DFT results

At the PBEsol level, YCoNi3Sn6 in Cm (-1% biaxial strain in the (001) plane) shows an average volume per atom of 18.7 Å3/atom.

At the GAM level, Hg2Cd2STe3 in Pmmm shows an average volume per atom of 30.0 Å3/atom.

According to r²SCAN, CrPt2Cd in P4/mmm (-1.2% uniaxial strain along [110]) has an a of 2.836 Å, a c of 7.773 Å, a density of 14.73 g/cm³, a mean distance to the closest neighbouring atom of 2.709 Å, a shortest Pt–X distance (X in the first shell) of 2.666 Å and a d_max from Pt to its first coordination shell of 2.922 Å.

At the PBEsol level, AlAg3 in Pm-3m shows an elastic tensor component C44 of 58.46 GPa and a Poisson's ratio (Voigt–Reuss–Hill average) of 0.371.

According to GW (G0W0@r2SCAN), MgZnHfO4 in Imma has a calculated smallest direct gap of 5.503 eV.

According to PBEsol, Y3Ni3Mg2N2 in R-3m has an average volume per atom of 16.2 Å3/atom.

According to G0W0+BSE, SO2 (sulfurous anhydride) in Aea2 (at 0.5 GPa) has a binding energy of the first direct exciton of 3.825 eV, an E_X (lowest bright state) of 3.568 eV and a refractive index at 589 nm including excitonic effects of 1.555. When SO2 (Aea2) is measured, the refractive index is 1.48 (film, at 670 nm, 85 K, two-angle laser interferometry).

At the r²SCAN level, Ta2NbIr3In3 in Amm2 shows a density of electronic states g(E) within roughly 0.2 eV on either side of the Fermi level of 0.396 states/eV per atom.

At the vdW-DF2 level, TiReFe4 in F-43m (on the lattice of TiMnFe4) shows a density of electronic states g(E) within roughly 0.2 eV on either side of the Fermi level of 1.710 states/eV per atom, a spin polarization P close to the Fermi level of 0.28 % and a largest atomic spin magnetic moment of 1.502 Bohr magnetons.

At the CHGNet 0.3.0+D3(BJ) (machine-learned potential) level, C5H10CdN4O4S2 in P212121 (at 4 GPa) shows a lowest ω_opt(Γ) (< 0 if imaginary) of 22.52 1/cm.

According to LDA, CrAu3 in Pm-3m (+2% biaxial strain in the (001) plane) has a calculated energy gap of 0.00 eV.

At the evGW0@r2SCAN level, BaYLiTe3 in P21/m (on the lattice of BaYLiSe3) shows a calculated smallest direct gap of 1.235 eV.

At the PBEsol level, Ir2SnPb7 in Cm (+0.5% biaxial strain in the (001) plane) shows an average volume per atom of 25.7 Å3/atom.

At the r²SCAN level, USi2 (uranium disilicide) in I4_1/amd shows a lowest ω_opt(Γ) (< 0 if imaginary) of 94.76 1/cm.

At the HSE12s level, CrTe (chromium(II) telluride) in I-4m2 (remark: not the ground state) shows a magnetic moment per atom of 0.00 μ_B/atom. Experiment gives CrTe (NiAs type, P63/mmc) a saturation moment per atom of 1.15 μB.

At the SOGGA level, Zr4FeN2 in Cmcm (spins alternating (001) planes) shows a magnetic moment per atom of 0.00 μ_B/atom.

At the mBEEF level, Li3Ag2Cu in Amm2 shows a density of electronic states g(E) within roughly 0.2 eV on either side of the Fermi level of 0.298 states/eV per atom.

At the LDA level, BaVSbO6 in P312 (remark: doubtful: it includes the strain energy of another functional's geometry) shows a ΔE_f of -2.48 eV per atom.

At the HSE06+D3 level, AuCl3 (auric chloride) in P2_1/c (at 1 GPa) shows a calculated smallest direct gap of 2.588 eV.

At the HSE06+D3(BJ) level, C18H10Br2O2S2 in P21/c shows a calculated energy gap of 1.91 eV.

At the PBEsol level, YScAl4N6 in Pm (+2.4% uniaxial strain along [001]) shows a CBM effective mass of 0.33 mₑ.

According to v2-sregTM, UAu2Sn in R-3m (+2.25% uniaxial strain along [1-100]) has a density of electronic states g(E) within roughly 0.4 eV on either side of the Fermi level of 0.706 states/eV per atom and a largest atomic spin magnetic moment of 2.421 Bohr magnetons.

According to HSE06+D3, GeH8 in I-4m2 (at 1 GPa) has a calculated smallest direct gap of 7.875 eV.

According to HSE06, TiB in Pnma (-2.4% biaxial strain in the (010) plane) has a calculated energy gap of 0.00 eV. As measured, unstrained TiB (Pnma) has a band gap of 0 eV (a metal, no gap).